Simulation summary

* TiMoCu (P4/nmm): HISS+SOC calculated VBM–CBM gap 0.00 eV
* RhSn2 (Fm-3m), +2% biaxial strain in the (001) plane, other dimensions held: N12 calculated VBM–CBM gap 0.00 eV; vs measured: unstrained RhSn2 (C16, I4/mcm): band gap = 0 eV (a metal, no gap)
* CuSiSO<sub>2</sub> (Pmc2<sub>1</sub>), at a pressure of 2 GPa: rVV10 calculated VBM–CBM gap 0.00 eV
* wurtzite-derived Zn<sub>3</sub>MoN<sub>4</sub>: PBEsol calculated VBM–CBM gap 2.15 eV
* CsRbMg2Sb2 (P4mm): r2SCAN calculated VBM–CBM gap 1.32 eV
* Cu<sub>2</sub>CdTiSTe<sub>3</sub> (Cm): AM05 calculated VBM–CBM gap 0.16 eV
* iron orthotantalate (I-4m2), -2.4% (001) biaxial strain: HSE06 calculated VBM–CBM gap 3.43 eV
* BaSr<sub>3</sub>Te<sub>4</sub> (P4/mmm): TASK calculated VBM–CBM gap 3.04 eV
* TaPd<sub>3</sub> (R-3m): HSE06 calculated VBM–CBM gap 0.00 eV
* manganese germanium nitride (P6<sub>3</sub>/mmc), using the CoGeN<sub>2</sub> cell parameters: PBEsol+SOC calculated VBM–CBM gap 0.00 eV; vs measured: unstrained MnGeN2 (Pna21): band gap = 2.5 eV (powder, diffuse reflectance)
* AuCu (I4<sub>1</sub>/amd): HSE06 calculated VBM–CBM gap 0.00 eV
* Ge<sub>3</sub>S<sub>4</sub>Te<sub>2</sub> (P3m1): sX-LDA calculated VBM–CBM gap 0.00 eV
* Sn<sub>3</sub>HfO<sub>8</sub> (C2/m): HSE03+SOC calculated VBM–CBM gap 3.52 eV
* CaSbO2Cl (P21/m), +2% biaxial strain in the (001) plane: DD-r2SCANH+SOC calculated VBM–CBM gap 5.52 eV
* In<sub>3</sub>GaP<sub>2</sub>Sb<sub>2</sub> (C2), +2% (100) biaxial strain: evGW@r2SCAN calculated VBM–CBM gap 0.70 eV
* CuH<sub>2</sub>N (P-42<sub>1</sub>m): HSEsol calculated VBM–CBM gap 1.49 eV
* zinc-blende cadmium(II) selenide, -2.4% uniaxial strain parallel to [111]: DD-r2SCANH calculated VBM–CBM gap 1.47 eV; vs measured: unstrained CdSe (zincblende, F-43m): band gap = 1.7 eV (300 K)
* Nb2SnSSe5 (P3m1): r2SCAN+D3(BJ) calculated VBM–CBM gap 0.00 eV
* Mg<sub>2</sub>TeSe (Pmc2<sub>1</sub>): GW (G0W0 from r2SCAN) calculated VBM–CBM gap 3.74 eV
* Ta<sub>4</sub>GaC<sub>2</sub>As (P-6m2), using the Ta<sub>4</sub>SnC<sub>2</sub>As cell parameters: HSE06 calculated VBM–CBM gap 0.00 eV
* NaAg<sub>2</sub>InCl<sub>6</sub> (R3), -3% (0001) biaxial strain: N12 calculated VBM–CBM gap 2.02 eV
* cubic perovskite BaNbO<sub>3</sub> (Pm-3m), at a pressure of 15 GPa: WC calculated VBM–CBM gap 0.00 eV
* Ir<sub>6</sub>Cu<sub>3</sub>MgZn<sub>2</sub> (Cmm2): LDA calculated VBM–CBM gap 0.00 eV
* BaBiPO<sub>6</sub> (P312): r2SCAN+D3(BJ) calculated VBM–CBM gap 2.00 eV
* MgScNi<sub>4</sub> (F-43m): PBEsol+DMFT calculated VBM–CBM gap 0.00 eV
* PbSi<sub>3</sub>CGe<sub>3</sub> (Amm2), ε<sub>biax</sub> = +2.25% in the (010) plane, all other strains zero: r2SCAN calculated VBM–CBM gap 0.00 eV
* Li<sub>2</sub>ThSnSe<sub>4</sub> (P2/m): DD-r2SCANH calculated VBM–CBM gap 1.64 eV
* chalcopyrite CuBS<sub>2</sub>: HSE06 calculated VBM–CBM gap 2.78 eV; vs measured: optical gap = 3.61 eV (at an unstated temperature, by diffuse reflectance, on a powder)
* AgInCl₄ (I-4, tetragonal), at 1.5 GPa: LDA calculated VBM–CBM gap 2.00 eV
* Rb<sub>2</sub>PdH<sub>6</sub> (Fm-3m), -1.6% uniaxial strain parallel to [110]: rSCAN calculated VBM–CBM gap 3.75 eV
* PdAlSb (F-43m): PBEsol calculated VBM–CBM gap 0.00 eV
* CdHg2ZnTe4 (Pmm2): evGW0@r2SCAN calculated VBM–CBM gap 0.71 eV